ThOF (P4/nmm) by r2SCAN => formation energy -3.73 eV/atom
CoHf3Te6 (R-3) by r2SCAN => magnetic moment 0.20 μB/atom
CrFeBe4 (F-43m), no spin by r2SCAN => volume 8.4 Å³/atom
cubic Heusler Rh2CoSn by PBE => density 10.61 g/cm³, energy above competing phases 103 meV/atom, cohesive energy 5.07 eV/atom, states at Fermi level 0.71 per eV per atom
TlCr5S8 (C2/m, no. 12) by r2SCAN => largest atomic moment 2.73 μB, magnetisation 0.00 T, lead of parallel spins over the best other order -12 meV per magnetic atom
KMnFeS3 (C2221, no. 20) by r2SCAN => volume 26.4 Å³/atom
GaMo2O6 (Pc, no. 7) by r2SCAN+U => formation energy -2.04 eV/atom
Tl3InAs2 (Ibam, no. 72) by r2SCAN+rVV10 => formation energy -0.03 eV/atom
ordered Rb0.5Na0.5N3 (C2/m, no. 12) by r2SCAN => formation energy -0.13 eV/atom
PtTe2Br6 (P-1) by r2SCAN+rVV10 => formation energy -0.38 eV/atom
alpha-Ti (P63/mmc, no. 194) by PBE => shear modulus 48 GPa, Young's modulus 125 GPa [experimental value: shear modulus 44 GPa (α (hcp), 293 K), Young's modulus 120 GPa (hcp)]
LiCuNbBr7 (C2, no. 5) by TASK => computed band gap 0.45 eV
LuBiO2Se (P21/m, no. 11) by HSE06+D3 => computed band gap 2.67 eV
TiFeCoSi (P4/nmm) by r2SCAN => magnetic moment 0.25 μB/atom [experimental value: TiFeCoSi (F-43m): saturation moment per atom 0.3108 μB (magnetometry)]
Na3AlAs2 (Ibam) by r2SCANh => computed band gap 1.92 eV
perovskite PbRuO3 (Pnma) by r2SCAN => formation energy -1.13 eV/atom
Ag2BaO4 (I41/a, no. 88) by PBE => volume 15.6 Å³/atom
RhIr3S6 (R3, no. 146) by r2SCAN => density 8.84 g/cm³, energy above competing phases -4 meV/atom, cohesive energy 4.99 eV/atom
SrLuAlO4 (C2/m, no. 12) by HSE06 => computed least direct gap 5.64 eV
BaBe2N2 (I4/mcm, no. 140) by diffusion Monte Carlo on cohesion (with LDA's fixed nodes, against r2SCAN) => correction by diffusion Monte Carlo to the cohesive energy -0.20 eV per atom
Al3BC (P63/mmc) by PBE => computed band gap 0.46 eV
VO(PO4) (P4/nmm, no. 129) by r2SCAN+U => volume 11.8 Å³/atom [experimental value: VO(PO4) (Pnma): volume 11.87 Å³/atom (diffraction)]
CdNi(CN)2 (Cm) by r2SCAN+rVV10 (remark: the magnetic order is undecided) => magnetic moment 0.05 μB/atom
RbLiO (Pnma) by PBE => density 3.38 g/cm³, energy above competing phases -5 meV/atom, cohesive energy 3.21 eV/atom
Co2F7 (P-1, no. 2) by r2SCAN+U => formation energy -1.86 eV/atom
RbZn2(BO3)Br2 (R32) by r2SCAN => density 3.41 g/cm³, energy above competing phases -2 meV/atom, cohesive energy 4.27 eV/atom
BaAg2SiTe4 (I-42m) by HSEsol => computed band gap 0.61 eV
Sc2ZrAg (P4/mmm) by r2SCAN => magnetic moment 0.00 μB/atom
Mn3F8 (P2) by r2SCAN+U => computed least direct gap 1.29 eV
cubic perovskite TlMnCl3 (Pm-3m, no. 221) by HSE06+D3 => largest atomic moment 4.46 μB, magnetisation 0.00 T, lead of parallel spins over the best other order -45 meV per magnetic atom [experimental value: TlMnCl3 (phase not stated): ordered moment 4.7 μB (for Mn, 4.2 K, neutron diffraction)]
TlAs3O8 (P-3) by r2SCANh => formation energy -1.23 eV/atom
CaCd2As2 (P-3m1, no. 164) by r2SCAN => density 5.69 g/cm³, energy above competing phases -86 meV/atom, cohesive energy 2.74 eV/atom [experimental value: density 5.74 g/cm³ (CaAl2Si2 type, X-ray density, X-ray diffraction)]